DFT-LDA run on NiIr3 (No. 123) (remark: without LO-TO splitting) finished: highest-frequency Γ mode without LO–TO splitting = 258 cm^-1
DFT-LDA run on wurtzite BP (remark: without LO-TO splitting) finished: highest-frequency Γ mode without LO–TO splitting = 818 cm^-1 [experiment: BP (zinc blende, F-43m): highest zone-centre phonon 794 cm⁻¹ (300 K, Raman scattering)]
DFT (PBEsol) run on GeS2-II (remark: without LO-TO splitting) finished: highest-frequency Γ mode without LO–TO splitting = 396 cm^-1
DFT (PBEsol) run on cubic spinel ZnIn2O4 (remark: without LO-TO splitting) finished: highest-frequency Γ mode without LO–TO splitting = 575 cm^-1
DFT (PBEsol) run on LuRu (No. 221) (remark: without LO-TO splitting) finished: highest-frequency Γ mode without LO–TO splitting = 156 cm^-1
DFT (PBEsol) run on cubic ReO3, ε_[110] = -1.5%, uniaxial (remark: without LO-TO splitting) finished: highest-frequency Γ mode without LO–TO splitting = 740 cm^-1
DFT (PBEsol) run on CaMg2Bi2 (No. 164), under 1 GPa pressure (remark: without LO-TO splitting) finished: highest-frequency Γ mode without LO–TO splitting = 239 cm^-1
DFT (PBE) run on InBP2 (No. 156), constrained to the GaBP2 lattice (remark: without LO-TO splitting) finished: highest-frequency Γ mode without LO–TO splitting = 778 cm^-1